First-principles data

Q: What does r2SCAN+rVV10 give for Sb1 Se2 Tl1 (space group No. 11)?
A: The incompressibility is 32 GPa.

Q: What does r2SCAN+rVV10 give for the strontium lanthanum telluride SrLa2Te4 (space group No. 63)?
A: The incompressibility is 41 GPa.

Task: estimate the r²SCAN result for PrPd2Si2 (space group I4/mmm).
Answer: incompressibility 134 GPa

Q: What does r2SCAN+rVV10 give for PdPtS4 (space group C2/m)?
A: The incompressibility is 46 GPa.

Q: What does r2SCAN+rVV10 give for C8H32N4O16P4 (space group No. 2)?
A: The incompressibility is 18 GPa.

Q: What does r²SCAN give for La6InBi intermetallic (space group No. 123)?
A: The incompressibility is 40 GPa.

Task: estimate the r²SCAN result for V12IrSn3 (space group Pmmm).
Answer: incompressibility 140 GPa

Task: estimate the r2SCAN+rVV10 result for C3H4ON2S (space group No. 2).
Answer: incompressibility 16 GPa

Task: estimate the r2SCAN+rVV10 result for Se1 Te1 Zn2 (space group No. 115).
Answer: incompressibility 59 GPa

Task: estimate the r²SCAN result for the zirconium palladium gallium antimonide Zr2Pd2GaSb (space group No. 122).
Answer: incompressibility 130 GPa

Q: What does r²SCAN give for Sr2ZnIn8 intermetallic (space group No. 123)?
A: The incompressibility is 39 GPa.

Task: estimate the r²SCAN result for V4MoPt5 intermetallic (space group No. 123).
Answer: incompressibility 212 GPa

Task: estimate the r2SCAN+rVV10 result for Cu2BeSiTe4 (space group I-42m).
Answer: incompressibility 62 GPa

Task: estimate the r²SCAN result for Cu1 H3 O7 S1 Tb1 (space group No. 62).
Answer: incompressibility 85 GPa

Q: What does r²SCAN give for ScCoNiGa (space group F-43m)?
A: The incompressibility is 137 GPa.

Task: estimate the r²SCAN result for CaLa4Zn5 intermetallic (space group No. 123).
Answer: incompressibility 46 GPa

Q: What does r2SCAN+U give for F1 O2 W1 (space group No. 7)?
A: The incompressibility is 73 GPa.

Task: estimate the r²SCAN result for Sc3Zn3Al intermetallic (space group No. 44).
Answer: incompressibility 81 GPa

Task: estimate the r²SCAN result for the lanthanum titanium tantalum oxide La3Ti2TaO11 (space group No. 26).
Answer: incompressibility 141 GPa

Task: estimate the r²SCAN result for the yttrium iron nickel germanide YFeNiGe2 (space group No. 119).
Answer: incompressibility 117 GPa

Q: What does r²SCAN give for Tc2Al intermetallic (space group No. 139)?
A: The incompressibility is 244 GPa.

Task: estimate the r2SCAN+rVV10 result for Ni3 P2 Se8 (space group No. 164).
Answer: incompressibility 21 GPa

Task: estimate the r²SCAN result for the calcium nickel platinum boride Ca3Ni6PtB2 (space group No. 166).
Answer: incompressibility 123 GPa

Q: What does r²SCAN give for Ta3W (space group Cmcm)?
A: The incompressibility is 227 GPa.

Task: estimate the r²SCAN result for the manganese silicide MnSi (space group No. 14).
Answer: incompressibility 184 GPa
Experiment gives MnSi (P213) a bulk modulus of 164 GPa.

Task: estimate the r²SCAN result for the zirconium tin phosphide Zr2SnP (space group No. 160).
Answer: incompressibility 111 GPa

Task: estimate the r²SCAN result for YPtZn intermetallic (space group No. 189).
Answer: incompressibility 112 GPa

Q: What does r2SCAN+U give for A-site-ordered perovskite TmCu3Fe4O12 (space group No. 204)?
A: The incompressibility is 213 GPa.

Q: What does r²SCAN give for As2 Ba1 O8 Ti1 (space group No. 147)?
A: The incompressibility is 44 GPa.

Task: estimate the r²SCAN result for the lanthanum nickel nitride LaNiN (space group No. 131).
Answer: incompressibility 132 GPa

Task: estimate the r2SCAN+rVV10 result for Rb2Sc2PaS6 (space group C2/m).
Answer: incompressibility 41 GPa

Task: estimate the r²SCAN result for HfTiFe4 intermetallic (space group No. 216).
Answer: incompressibility 151 GPa